First-principles data

According to r2SCAN+rVV10, MgAl2Se4 in Pm has a net moment of 0.00 μB per atom. At the PBEsol+DMFT at 600 K, paramagnetic level, MgFe3O4 in Pmn21 (double counting: following, bands: pbesol, kelvin: 600) shows a gap of the paramagnet by DMFT of 1.9 eV, a paramagnet's largest lasting local moment along one axis by DMFT of 3.84 μB and a largest instantaneous local moment along one axis by DMFT of 3.86 μB. At the r2SCAN meta-GGA level, YCoSi2 in Immm shows a volume of 16.1 Å³ per atom. According to r2SCAN+rVV10, La₂AlSe₅ in C2/m has an energy of formation of -1.81 eV per atom. According to r2SCAN meta-GGA, Ag₃InHfO₅ in P4mm has an energy of formation of -1.38 eV per atom. According to r2SCAN+rVV10, In2S3 in Cc has an energy of formation of -0.70 eV per atom. When In2S3 (I41/amd) is measured, the formation enthalpy is -360 kJ/mol (298 K, thermochemical tables). At the r2SCAN+rVV10 level, Ga₄GeSb₂Se in I-42m shows a net moment of 0.00 μB per atom. According to r2SCAN meta-GGA, Ba₂C in P2₁/c has a theoretical band gap of 0.00 eV. At the r2SCAN meta-GGA level, AgHgSiF₇ in I2₁2₁2₁ shows a volume of 13.3 Å³ per atom. According to r2SCAN+rVV10, KFe2S3 in Cmcm has a volume of 22.1 Å³ per atom. When KFe2S3 (Cmcm) is measured, the volume is 22.51 Å³/atom (diffraction). At the r2SCAN meta-GGA level, Ga₂GeO₅ in Pnma shows a net moment of 0.00 μB per atom. At the r2SCAN meta-GGA level, WFe₅P₃(131) in Amm2 shows a surface energy of 1.25 J/m². According to r2SCAN meta-GGA, cotunnite-type titania in Pnma has a volume of 8.5 Å³ per atom. In experiments on TiO2 (P42/mnm), the volume is 10.39 Å³/atom (diffraction). According to r2SCAN meta-GGA, Nb₂V₄O₉ in Cc has a volume of 10.7 Å³ per atom. At the r2SCAN meta-GGA level, TiV₄CrGa₂ in R3m shows an energy of formation of -0.27 eV per atom. According to the RPA on a second structure type (on r2SCAN's orbitals), NaCaSb in P-62m has a relative energy of the ZrBeSi-type form by the RPA of 7 meV per atom.